Simulation summary

- MnPd intermetallic [P4/mmm], under an applied pressure of 6 GPa: DFT-HSE06 (remark: not the ground state) computed electronic band gap 0.00 eV
- Pd₄Zr₂HfGe₂Si₂ [Immm]: DFT-r2SCAN θ_D from elastic constants 394.9 K
- sodium copper phosphide (Na₄CuP₂) [R3̄m]: DFT-r2SCAN computed electronic band gap 0.00 eV
- SnPAs2 [R3m]: HISS DOS within ~0.2 eV of E_F 0.291 states/eV per atom, Fermi velocity averaged over the Fermi surface 7.048 10⁵ m/s
- cadmium telluride (CdTe) [R3̄m]: HSE06+D3(BJ) conduction-band effective mass 0.16 m0 [experiment: CdTe (F-43m): electron mass = 0.096 m_e]
- TaCoNi₂Al₄ intermetallic [P4/mmm]: DFT (LDA) atomic volume 12.6 Å³/atom
- Sn₂PSe₂ [R3̄m]: r2SCAN+rVV10 DOS within ~0.2 eV of E_F 0.220 states/eV per atom
- KCN5O2 [Cc], -0.5% biaxial strain in the (001) plane: DFT-HSE06 (remark: doubtful) conduction-band effective mass 5.75 m0
- Sr2NiCu [P63/mmc]: DFT-HSE06 atomic volume 30.8 Å³/atom
- Al₄Ga₄P₅As₃ [P3m1]: r2SCAN+rVV10 (remark: doubtful: it includes the strain energy of another functional's geometry) formation energy -0.56 eV atom⁻¹
- BiCaPO₆ [P312]: LMBJ conduction-band effective mass 0.79 m0
- calcium sodium selenide (CaNa₂Se₂) [P3̄m1], in the unit cell of CaAg₂Se₂: DFT-HSE06 conduction-band effective mass 0.24 m0
- Au₂CuSn₄ intermetallic [C2/m], +4.5% biaxial (010) strain at constant perpendicular cell length: DFT-r2SCAN DOS within ~0.2 eV of E_F 0.381 states/eV per atom, average in-plane stress (tensile positive) 5.325 GPa
- La2MnZnAs2S2 [P-4m2], +1% biaxial strain in the (100) plane: DFT-PBEsol atomic volume 22.2 Å³/atom
- TaFeN4 [P21212], on the lattice of FeRuN4: DFT-HSE06 computed electronic band gap 0.00 eV
- magnesium cadmium mercury telluride (MgCd₂HgTe₄) [P3m1]: PBEsol+D3 atomic volume 33.4 Å³/atom
- La₃Au₂ intermetallic [R3̄c]: DFT-PBEsol (remark: without LO-TO splitting) highest optical phonon frequency at Γ 123 cm^-1
- ZnMgSSe [P6₃mc]: HSE06+BSE spectral reflectance at 589 nm 18.92 %, index of refraction at 589 nm 2.540
- tantalum indium carbide (Ta₂In₂C) [R3̄m], in the unit cell of Zr₂In₂C: v2-sregTM computed electronic band gap 0.00 eV
- Fe4PtPdNi2 [Cmmm]: DFT (LDA) magnetic moment per atom 1.55 Bohr magnetons per atom
- Pt4Cu3Al [I4/mmm]: DFT-r2SCAN C33 224.3 GPa, C44 103.0 GPa, ν_VRH 0.362, longitudinal wave speed c_L in a polycrystal 4.450 km s⁻¹, isotropic aggregate V_S 2.070 km s⁻¹, θ_D from elastic constants 290.6 K
- ScMg₂SbN₄ [Pmn2₁]: DFT-PBEsol directional harmonic mean hole mass ⟨1/m_h*⟩⁻¹ 1.758 m0
- zinc manganese tin oxide (ZnMn₂SnO₆) [R3], spin-polarized, FM: DFT-PBEsol C44 38.43 GPa, largest local spin magnetic moment μ_spin 3.723 μB, ν_VRH 0.375, longitudinal wave speed c_L in a polycrystal 6.298 km s⁻¹, isotropic aggregate V_S 2.819 km s⁻¹, θ_D from elastic constants 430.8 K
- K2CdGeTe4 [I-42m]: CAM-B3LYP computed E_g (direct) 4.077 eV